First-principles data

GAM gives SrAgZnGa2 (space group I-4m2) a DOS near EF (about ±0.2 eV) of 0.503 states/eV per atom.
DFT-r2SCAN gives AuInSn₂ (space group P4mm) a DOS near EF (about ±0.2 eV) of 0.413 states/eV per atom.
WC gives Sc3TiAu4 (space group P4/mmm) a DOS near EF (about ±0.2 eV) of 0.862 states/eV per atom, a near-EF spin polarization of 10.61 % and a maximum site-projected spin moment of 0.730 μB.
DFT-PBEsol gives Co2Si (space group P63/mmc) a DOS near EF (about ±0.2 eV) of 0.879 states/eV per atom.
DFT-HSE06 gives 1T-PdSe2 (space group P-3m1) (+2% uniaxial strain along [0001], other dimensions held) a DOS near EF (about ±0.2 eV) of 0.284 states/eV per atom, an average vF of 4.855 10⁵ m/s, a strain energy per atom of 0.251 meV per atom and a uniaxial stress (+ tensile, − compressive) of 0.315 GPa.
rev-vdW-DF2 predicts that W₄C₃ (space group I4/mmm) has a DOS near EF (about ±0.2 eV) of 0.397 states/eV per atom.
DFT-PBEsol gives W₂TaSi₆ (space group Fmmm) a DOS near EF (about ±0.2 eV) of 0.262 states/eV per atom, a G_VRH of 173.6 GPa, a Hill-averaged Young's modulus of 411.5 GPa, a Voigt-Reuss-Hill Poisson ratio ν_VRH of 0.185, a longitudinal sound velocity vl (polycrystalline) of 6.818 km s⁻¹ and a transverse acoustic velocity vT in polycrystalline form of 4.237 km s⁻¹.
DFT-HSE06 gives Sn₄S₅ (space group I4/m) a DOS near EF (about ±0.2 eV) of 0.347 states/eV per atom.
DFT-r2SCAN gives ZrRuRh₂B (space group P4/mmm) a DOS near EF (about ±0.2 eV) of 0.578 states/eV per atom, a directionally averaged bare plasma frequency of 3.628 eV, an ab-plane unscreened plasma frequency of 3.204 eV, a bare c-axis plasma frequency ωp,c of 4.354 eV, a direction-averaged resistivity scaling figure of merit (ρ0λ) of 13.48 10⁻¹⁶ Ω m² and an in-plane ρ0 × λ (⊥ c) of 17.32 10⁻¹⁶ Ω m².
DFT (LDA) gives PtIr₂Si₄ (space group R-3m) (at a pressure of 3 GPa) a DOS near EF (about ±0.2 eV) of 0.330 states/eV per atom.
PBEsol+SOC predicts that SrScAu₂Ga₂ (space group P-3m1) (lattice parameters set to SrYAu₂Ga₂ values) has a DOS near EF (about ±0.2 eV) of 0.470 states/eV per atom.
MS2 predicts that NiSn (space group P6₃/mmc) has a DOS near EF (about ±0.2 eV) of 0.484 states/eV per atom and an average vF of 7.526 10⁵ m/s.
DFT (LDA) gives TiAu5 (space group Cmmm) (at 10 GPa) a DOS near EF (about ±0.2 eV) of 0.811 states/eV per atom, a near-EF spin polarization of 14.50 % and a maximum site-projected spin moment of 0.269 μB.
WC gives NiInGe (space group F-43m) a DOS near EF (about ±0.2 eV) of 0.345 states/eV per atom and an average vF of 8.998 10⁵ m/s.
DFT-HSE06 gives ZnP₂ (space group P-3m1) a DOS near EF (about ±0.2 eV) of 0.249 states/eV per atom and an average vF of 10.88 10⁵ m/s.
optB88-vdW gives BaGa (space group Cmcm) a DOS near EF (about ±0.2 eV) of 1.281 states/eV per atom and an average vF of 2.659 10⁵ m/s.
DFT-PBEsol predicts that ScZrP (space group P4/nmm) has a DOS near EF (about ±0.2 eV) of 0.897 states/eV per atom, a G_VRH of 55.72 GPa, a Hill-averaged Young's modulus of 143.6 GPa, a C11 of 143.1 GPa, a C12 of 96.22 GPa and a C13 of 77.41 GPa.
WC predicts that La₃P₂Te (space group Immm) has a DOS near EF (about ±0.2 eV) of 0.324 states/eV per atom.
DFT-PBEsol gives BaIrGe (space group P4/nmm) (under biaxial strain of +3% in the (001) plane, other dimensions fixed) a DOS near EF (about ±0.2 eV) of 0.771 states/eV per atom, a strain energy per atom of 22.13 meV per atom and a mean in-plane normal stress in the tension-positive convention of 4.048 GPa.
rSCAN predicts that La₂YO₃ (space group P-3m1) (+2.4% (0001) biaxial strain) has a DOS near EF (about ±0.2 eV) of 0.412 states/eV per atom, a strain energy per atom of 9.362 meV per atom and a mean in-plane normal stress in the tension-positive convention of 4.270 GPa.
DFT-r2SCAN gives MoTeS₄ (space group P2/m) a DOS near EF (about ±0.2 eV) of 0.176 states/eV per atom, a near-EF spin polarization of 99.71 % and a maximum site-projected spin moment of 1.755 μB.
DFT-r2SCAN predicts that Mg₅InGa (space group P4/mmm) (remark: doubtful: the k-mesh, or the interpolation on it, may be too coarse) has a DOS near EF (about ±0.2 eV) of 0.292 states/eV per atom.
TPSS predicts that orthorhombic RuB₂ (under biaxial strain of +1% in the (010) plane, other dimensions fixed) has a DOS near EF (about ±0.2 eV) of 0.214 states/eV per atom.
AM05 gives Zr2VAl3 (space group R-3m) a DOS near EF (about ±0.2 eV) of 1.023 states/eV per atom and a maximum site-projected spin moment of 0.000 μB.
DFT (LDA) predicts that MnRh₂Al₃ (space group P4/mmm) has a DOS near EF (about ±0.2 eV) of 0.484 states/eV per atom, a near-EF spin polarization of -65.66 % and a maximum site-projected spin moment of 1.454 μB.
DFT-PBEsol gives Ca₂Pt₂CoNiP₄ (space group C222) a DOS near EF (about ±0.2 eV) of 0.525 states/eV per atom, a near-EF spin polarization of -18.65 %, a G_VRH of 58.07 GPa, a Hill-averaged Young's modulus of 151.9 GPa, a maximum site-projected spin moment of 0.914 μB and a Voigt-Reuss-Hill Poisson ratio ν_VRH of 0.308.
DFT-PBEsol predicts that WRu₄Al₃ (space group Pmmm) has a DOS near EF (about ±0.2 eV) of 0.462 states/eV per atom, a G_VRH of 120.5 GPa, a Hill-averaged Young's modulus of 310.3 GPa, a Voigt-Reuss-Hill Poisson ratio ν_VRH of 0.287, a longitudinal sound velocity vl (polycrystalline) of 6.294 km s⁻¹ and a transverse acoustic velocity vT in polycrystalline form of 3.439 km s⁻¹.
LAK predicts that Zn₇Al (space group Fm-3m) has a DOS near EF (about ±0.2 eV) of 0.264 states/eV per atom.
OFR2 predicts that Sc₃Pd₂Ni (space group P4/mmm) (-3% uniaxial deformation along [110]) has a DOS near EF (about ±0.2 eV) of 0.609 states/eV per atom and a uniaxial stress (+ tensile, − compressive) of -3.754 GPa.
DFT (LDA) predicts that D022-Mn₃Ga (-1% uniaxial deformation along [001]) has a DOS near EF (about ±0.2 eV) of 0.747 states/eV per atom, an average vF of 2.861 10⁵ m/s, a near-EF spin polarization of -61.10 % and a maximum site-projected spin moment of 3.439 μB. In experiments on unstrained Mn3Ga (I4/mmm), the ordered moment is 2 μB (powder, for Mn, neutron diffraction).
DFT-r2SCAN predicts that RbIn₂ (space group Imma) (lattice parameters set to CsIn₂ values) has a DOS near EF (about ±0.2 eV) of 0.679 states/eV per atom.
DFT (LDA) gives TaZrMo₂P₄ (space group Pmm2) a DOS near EF (about ±0.2 eV) of 0.350 states/eV per atom.